| formula | space group | case | experiment | functional | remark | result |
|---|---|---|---|---|---|---|
| Co2Pt2Ni3Al7 | P4/mmm | - | - | r2SCAN meta-GGA | - | DOS within ~0.4 eV of E_F 0.433 states/eV per atom; Voigt–Reuss–Hill shear modulus 72.57 GPa; Young's modulus (Voigt–Reuss–Hill average) 193.2 GPa; elastic constant C11 247.5 GPa; elastic constant C12 150.2 GPa; elastic constant C13 175.3 GPa |
| VNiSi | Pnma, orthorhombic | - | - | AM05 | - | DOS within ~0.4 eV of E_F 0.785 states/eV per atom |
| Ti₃VAl₂N₂ | P6̄m2, hexagonal | - | - | TASK | - | DOS within ~0.4 eV of E_F 0.458 states/eV per atom |
| LiZrNiIn | P4₂22, tetragonal | - | - | HISS+SOC | - | DOS within ~0.4 eV of E_F 0.313 states/eV per atom |
| RuWMoO₈ | Cm, monoclinic | +0.75% biaxial strain parallel to (100) | - | r2SCAN meta-GGA | - | DOS within ~0.4 eV of E_F 0.212 states/eV per atom |
| NbTi₂O₆ | P4₂/mnm, tetragonal | - | - | r2SCAN meta-GGA | - | DOS within ~0.4 eV of E_F 0.538 states/eV per atom |
| Nb₄Mn₂Ir₄NiPtAl₄ | I4̄2m, tetragonal | - | - | AM05 | - | DOS within ~0.4 eV of E_F 0.593 states/eV per atom |
| MnN | I4/mmm, tetragonal | +2% biaxial strain parallel to (100) | unstrained MnN (theta-MnN, tetragonally distorted NaCl type, I4/mmm): ordered moment 3.3 μB (for Mn, 300 K, neutron powder diffraction) | DFT (PBEsol) | - | DOS within ~0.4 eV of E_F 0.505 states/eV per atom; max. atomic spin moment m_s 2.872 μB; E_strain 9.515 meV per atom; ⟨σ_∥⟩ (tension positive) 8.971 GPa |
| Ni₅Cu₃In₄ | P3m1, trigonal | - | - | DFT-LDA | - | DOS within ~0.4 eV of E_F 0.578 states/eV per atom |
| TiW2Mo4Al | R3m | - | - | r2SCAN meta-GGA | - | DOS within ~0.4 eV of E_F 0.799 states/eV per atom |
| ordered Zr₀.₇₅Ti₀.₂₅Sb | P6̄m2, hexagonal | 0% unlike-species pairs, P6̄m2 ordering | - | mBEEF | - | DOS within ~0.4 eV of E_F 0.562 states/eV per atom |
| Nb2MoWSe8 | Pm | - | - | rSCAN | - | DOS within ~0.4 eV of E_F 0.379 states/eV per atom |
| Ni₃P | I4̄, tetragonal | uniaxial strain ε = +2.4% along [001] | - | DFT-LDA | - | DOS within ~0.4 eV of E_F 0.642 states/eV per atom |
| Ti2PtSiGe | Pmc21 | - | - | DFT (PBEsol) | - | DOS within ~0.4 eV of E_F 0.643 states/eV per atom |
| CoAuInSb | P2/m, monoclinic | 67% unlike-species pairs, Pm ordering | - | r2SCAN meta-GGA | - | DOS within ~0.4 eV of E_F 0.509 states/eV per atom; ΔE relative to the Pmn21 configuration 16.23 meV per atom |
| SrY2S3 | P-3m1 | P3m1 order with 17% unlike pairs | - | DFT (PBEsol) | doubtful: a label or description may not fit the structure that was computed | DOS within ~0.4 eV of E_F 0.330 states/eV per atom; energy relative to the P3̄m1 ordering with 33% unlike pairs 7.454 meV per atom |
| NbPt6Zn | Cmmm | - | - | MS-B86bl | - | DOS within ~0.4 eV of E_F 0.471 states/eV per atom |
| TiCrC | R3m | - | - | DFT (PBEsol) | - | DOS within ~0.4 eV of E_F 0.908 states/eV per atom |
| CaCr₇O₁₂ | Im3̄, cubic | - | - | r2SCAN meta-GGA | - | DOS within ~0.4 eV of E_F 0.390 states/eV per atom; spin polarization near the Fermi level 100 %; max. atomic spin moment m_s 3.005 μB |
| Nb4O5 | P42/nmc | - | - | r2SCAN meta-GGA | - | DOS within ~0.4 eV of E_F 0.295 states/eV per atom |
| TaSiNi₁₂Ga₂ | I4/mmm, tetragonal | - | - | r2SCAN meta-GGA | - | DOS within ~0.4 eV of E_F 0.709 states/eV per atom |
| Pd2ScTe3 | P-3m1 | - | - | WC | - | DOS within ~0.4 eV of E_F 0.510 states/eV per atom |
| HfZrTi₂Te₈ | P2/m, monoclinic | uniaxial strain ε = -2.25% along [100] | - | GAM | - | DOS within ~0.4 eV of E_F 0.461 states/eV per atom |
| C₁₂H₁₂Cl₄AuN₂ | P1̄, triclinic | - | - | vdW-DF3-opt2 | - | DOS within ~0.4 eV of E_F 0.131 states/eV per atom |
| Ir₇Ge₂Si₂ | P3m1, trigonal | with the lattice vectors of Ni₇Ge₂Si₂ | - | r2SCAN meta-GGA | - | DOS within ~0.4 eV of E_F 0.384 states/eV per atom |
| Pd6AgAuZn4 | I4/mmm | - | - | BEEF-vdW | - | DOS within ~0.4 eV of E_F 0.241 states/eV per atom |
| InGa5N3As3 | Pmm2 | - | - | MS1 | - | DOS within ~0.4 eV of E_F 0.043 states/eV per atom |
| CaRhAs | P2₁3, cubic | at 4 gigapascals | - | r2SCAN meta-GGA | - | DOS within ~0.4 eV of E_F 0.305 states/eV per atom |
| Sn₃Hg₃Se₂Te₄ | Cm, monoclinic | - | - | vdW-DF-C09 | - | DOS within ~0.4 eV of E_F 0.333 states/eV per atom |
| Mn3Pd5 | P2/m | - | Mn3Pd5 (orthorhombic, Cmmm): ordered moment 4.2 μB (powder, for Mn, one of two inequivalent Mn sites, neutron diffraction) | BEEF-vdW | - | DOS within ~0.4 eV of E_F 0.477 states/eV per atom; max. atomic spin moment m_s 3.838 μB |
| Nb₃VCr₂Co₂ | Cmcm, orthorhombic | - | - | HSE06 hybrid DFT | - | DOS within ~0.4 eV of E_F 0.504 states/eV per atom |
| Hf3TaS2Te5Se | Pm | +3% biaxial strain in the (010) plane, other dimensions held | - | HSE06+D3(BJ) | - | DOS within ~0.4 eV of E_F 0.300 states/eV per atom; E_strain 12.60 meV per atom; ⟨σ_∥⟩ (tension positive) 2.459 GPa |